First-principles data

According to r2SCAN+D4, boron fluoride oxide (BOF) in Pbca has a total magnetic moment per atom of 0.00 μ_B/atom.
According to DFT-PBEsol, Zr<sub>6</sub>CuSn in Fm-3m has an average volume per atom of 20.4 Å³/atom.
At the r2SCAN with spin-orbit coupling level, Cs<sub>2</sub>NiAs<sub>2</sub> in Cmcm (temperature: 300, doping: 20) shows a conductivity effective mass at an electron concentration of 10²⁰ cm⁻³ and 300 K of 0.90 m₀, a doping-optimized n-type power factor at 300 K for a 10 fs scattering time of 14.3 μW/(cm K²), a doping-optimised n-type power factor along the most favourable axis at 300 K for a 10 fs scattering time of 28.3 μW/(cm K²), a conductivity effective mass at a hole concentration of 10²⁰ cm⁻³ and 300 K of 4.01 m₀, a maximum p-type power factor at 300 K (τ = 10 fs) of 8.8 μW/(cm K²) and a peak thermoelectric power factor (PF) for holes along the most favourable axis at 300 K with a constant relaxation time of 10 fs of 26.2 μW/(cm K²).
At the DFT-r2SCAN level, RbFeBr2F in I4/mmm shows a maximum atomic magnetic moment μ<sub>max</sub> of 3.36 μ_B, a magnetic polarization J of 0.00 T and a FM stabilisation energy against the most favourable competing order of -2.6 meV per magnetic atom.
At the DFT-PBE level, Rb<sub>2</sub>Sn<sub>2</sub>O<sub>3</sub> in R-3m shows an average volume per atom of 24.6 Å³/atom. When it is measured, the volume is 23.07 Å³/atom (diffraction).
According to r2SCAN+U, MnWO4 (manganese(II) tungstate) in #216 has a ρ of 3.01 g/cm³. When MnWO4 (huebnerite, P2/c) is measured, the density is 7.228 g/cm³ (X-ray density).
According to DFT-PBE, Tl3GaCl5 in P321 has a total magnetic moment per atom of 0.00 μ_B/atom.
At the r2SCAN+U level, Cs<sub>3</sub>NiO<sub>2</sub>(O<sub>2</sub>)<sub>2</sub> in C2/m shows an average volume per atom of 24.9 Å³/atom.
At the r2SCAN+D4 level, cinnabar (mercury(II) sulfide) in P3<sub>2</sub>21 shows a ρ of 7.92 g/cm³ and an E<sub>hull</sub> (compound itself excluded from the hull) of -152 meV per atom. In the lab, HgS (P3221) shows a density of 8.187 g/cm³ (cinnabar, 298 K, X-ray density).
At the r2SCAN+rVV10 level, CoAsTe in Pmn2<sub>1</sub> shows a heat of formation of -0.24 eV/atom.
At the r2SCAN+rVV10 level, NaCrBr<sub>3</sub> in C2/c shows a heat of formation of -1.26 eV/atom.
According to DFT-r2SCAN, Ca<sub>2</sub>Co<sub>3</sub>Ru<sub>3</sub>B<sub>4</sub> in Imm2 has a heat of formation of -0.24 eV/atom.
At the HSE06+D3 level, In<sub>2</sub>SbAs in P-4m2 shows a calculated band gap of 0.32 eV. In experiments on InAs0.50Sb0.50 (alloy, zinc blende, F-43m), the band gap is 0.11 eV (film, 5 K, magneto-infrared transmission).
According to DFT-r2SCAN, RbAuO in I4/mmm has a G of 13 GPa and a Young's modulus E of 34 GPa.
According to r2SCAN+rVV10, AgHg<sub>2</sub>O<sub>2</sub>Cl in P6<sub>2</sub>22 has a ρ of 8.13 g/cm³, an E<sub>hull</sub> (compound itself excluded from the hull) of 50 meV per atom and a cohesive energy of 2.42 eV/atom.
According to DFT-PBE, EuLu<sub>3</sub>Al<sub>4</sub> in I4/mmm has a total magnetic moment per atom of 0.00 μ_B/atom.
At the DFT-r2SCAN level, (C<sub>6</sub>H<sub>2</sub>O<sub>2</sub>Cl<sub>2</sub>)(Br<sub>2</sub>) in P-1 shows an average volume per atom of 18.6 Å³/atom.
According to DFT-r2SCAN, Tc<sub>2</sub>OsBe<sub>3</sub> in P6<sub>3</sub>/mmc has a ρ of 10.40 g/cm³, an E<sub>hull</sub> (compound itself excluded from the hull) of 89 meV per atom, a cohesive energy of 5.59 eV/atom and a D(E<sub>F</sub>) of 0.27 per eV per atom.
At the DFT-r2SCAN level, ZrZn<sub>2</sub>Al in P4/mmm shows a ρ of 6.26 g/cm³, an E<sub>hull</sub> (compound itself excluded from the hull) of -1 meV per atom, a cohesive energy of 3.49 eV/atom and a D(E<sub>F</sub>) of 0.30 per eV per atom.
According to DFT-HSE06, IrAsS in Pca2<sub>1</sub> has a calculated band gap of 2.24 eV.
At the DFT-r2SCAN level, LiBaRh in R-3m (remark: the magnetic order is undecided) shows a total magnetic moment per atom of 0.00 μ_B/atom.
According to DFT-r2SCAN, double perovskite barium magnesium tungstate has an O<sub>2</sub> release energy of 8.74 eV per molecule and a first-step weight loss due to O<sub>2</sub> release of 8.3 %.
According to r2SCAN+U, Sr<sub>2</sub>Fe<sub>2</sub>O<sub>5</sub> in Fdd2 has an average volume per atom of 14.1 Å³/atom. In the lab, Sr2Fe2O5 (Ima2) shows a volume of 13.57 Å³/atom (diffraction).
According to DFT-r2SCAN, ThPdGa in P-62m has a calculated band gap of 0.00 eV.